First-principles data

With DFT (PBE), we obtain for Ga4PAsSb2 in P1 (+2.25% uniaxial strain along [100]) a mean atomic volume of 26 Å^3/atom.
With GFN1-xTB (tight binding), we obtain for wurtzite SiC (-0.75% biaxial strain in the (0001) plane) a strain-induced change in total energy of 1.978 meV per atom and an average of the two in-plane principal stresses (tension taken as positive) of -3.780 GPa.
With PBEsol+D3(BJ), we obtain for hexagonal SnZnN2 in P-6m2, hexagonal an electronic density of states near the Fermi level (within about 0.2 eV) of 0.241 states/eV per atom.
Calculations on orthorhombic NiFe2Zr2Si4 in Cmce, orthorhombic with DFT (PBE) yield a mean atomic volume of 14 Å^3/atom.
With HSE06+D3(BJ), we obtain for 1T-SnSe2 (+2% biaxial strain in the (0001) plane) a calculated band gap of 0.8 eV. Experimentally, unstrained SnSe2 (P-3m1) has a band gap of 1.0 eV.
With DFT (LDA), we obtain for trigonal ordered ZnSe0.5Te0.5 in P3m1, trigonal a bulk elastic modulus of 62 GPa.
With PBE+D3(BJ), we obtain for trigonal BeHgCdTe3 in P3m1, trigonal a direction-averaged hole mass mh (harmonic mean) of 0.138 mₑ.
With DFT (PBEsol), we obtain for InAlPAs in Pmm2 (-1.5% biaxial strain in the (001) plane) (remark: without LO-TO splitting) a top zone-centre optical mode of 408 1/cm.
Calculations on NiF2 in P42/mnm (on the lattice of MnF2) with DFT (PBE) (remark: doubtful) yield a direction-averaged hole mass mh (harmonic mean) of 9.096 mₑ.
Calculations on wurtzite ZnS in P63mc, hexagonal (started as wurtzite) with DFT (r2SCAN) yield a calculated direct band gap of 2.808 eV. Experimentally, it has a band gap of 3.91 eV (2H, 2 K, gap at Gamma).
With DFT (LDA), we obtain for trigonal ordered AlTe0.25Se0.25S0.5 in P3m1, trigonal a mean atomic volume of 24 Å^3/atom.
With DFT (PBEsol), we obtain for Si2CO6 in C222 (remark: without LO-TO splitting) a top zone-centre optical mode of 1263 1/cm.
Calculations on InAl5N6 in R3 with DFT (r2SCAN) yield a calculated band gap of 3.5 eV.
Calculations on monoclinic In4YN5 in C2/m, monoclinic with DFT (r2SCAN) yield an In-site bond length averaged over the 6 nearest neighbours of 2.345 Å.
Calculations on tetragonal ordered Mg0.5Zn0.5SiAs2 in I-4, tetragonal (-3.6% uniaxial strain along [110], other dimensions held) with DFT (r2SCAN) yield a direction-averaged hole mass mh (harmonic mean) of 0.266 mₑ, a strain-induced change in total energy of 12.45 meV per atom and a uniaxial stress (tension positive) of -5.022 GPa.
With DFT (PBE), we obtain for hexagonal NbNi3Li2O8 in P63mc, hexagonal (-3% biaxial strain in the (0001) plane) a lattice parameter a of 5.646 Å, a lattice parameter c of 9.805 Å, a theoretical density of 5.042 g/cm3, a ⟨dNN⟩ of 1.869 Å, a min. Ni–1NN distance of 1.859 Å and a maximum first-shell Ni–neighbour separation r_max of 2.035 Å.
Calculations on trigonal Ni2CoSi6 in P-3m1, trigonal (-1.5% biaxial strain in the (0001) plane) with GFN1-xTB (tight binding) yield a mean atomic volume of 14 Å^3/atom.
With PET-OMat-S (machine-learned potential), we obtain for InGaAlSb3 in Imm2 (-1% biaxial strain in the (100) plane) a strain-induced change in total energy of 1.791 meV per atom and an average of the two in-plane principal stresses (tension taken as positive) of -0.887 GPa.
Calculations on alpha-Sn with PET-MAD-S 1.6 (machine-learned potential) yield a mean atomic volume of 36 Å^3/atom. In experiments on it, the volume is 34.19 Å³/atom (diffraction).
With PET-OMAD-S+D3(BJ) (machine-learned potential), we obtain for rhombohedral RuZrN2 in R-3m, rhombohedral (+1% biaxial strain in the (0001) plane) a mean atomic volume of 10 Å^3/atom.
With PET-MAD-S 1.6 (machine-learned potential), we obtain for beta′-ZnAu a bulk elastic modulus of 100 GPa. In the lab, ZnAu (Pm-3m) shows a bulk modulus of 138.4 GPa (single crystal, from measured elastic constants).
With PBE0, we obtain for NiAs-type MnSe in P63/mmc (+2% biaxial strain in the (0001) plane, other dimensions held) a magnetic moment per atom of 0.0 μB per atom.
With SevenNet-0+D3(BJ) (machine-learned potential), we obtain for orthorhombic ordered Sr0.5Ca0.5ZrO3 in Imm2, orthorhombic (remark: without LO-TO splitting) a top zone-centre optical mode of 769 1/cm.
Calculations on cubic diamond (C) (+2.4% biaxial strain in the (001) plane) with DFT (PBEsol) (remark: without LO-TO splitting) yield a top zone-centre optical mode of 1271 1/cm. Experiment gives unstrained C (diamond, Fd-3m) a highest zone-centre phonon of 1332 cm⁻¹ (single crystal, Raman).